ZnPbPAs [P3m1] by PBEsol -> volume 24.7 Å³/atom
WMo3 [P4/mmm] by PBEsol -> volume 15.4 Å³/atom
PbMoCSn [P3m1] by PBEsol -> volume 20.4 Å³/atom
RhNi3CuAl5 [P4mm] by SevenNet-0 (machine-learned potential) -> volume 12.6 Å³/atom
Ti3Hf2C2N3 [R3m], -2.4% biaxial strain in the (0001) plane by PET-OMat-S (machine-learned potential) -> volume 10.4 Å³/atom
PbHgSeTe [P3m1] by PBE+D3(BJ) -> volume 38.2 Å³/atom
Sr2HfRuO6 [P4/mmm] by r²SCAN -> volume 13.1 Å³/atom
Pd2In [P63/mmc], at 6 GPa by PET-OMat-S (machine-learned potential) -> volume 16.4 Å³/atom
Fe (iron) [Im-3m], started as bcc by PBEsol -> volume 10.9 Å³/atom; vs measured: volume 11.70 Å³/atom (8 K, diffraction)
Sr2TiMoO6 [I4/m], +1% biaxial strain in the (110) plane by PBEsol -> volume 12.2 Å³/atom
Ni3Au [Pm-3m] by EAM (force field) -> volume 12.4 Å³/atom
NaMo3Se3 [P63/m], -1.5% biaxial strain in the (11-20) plane by GFN1-xTB (tight binding) -> volume 18.6 Å³/atom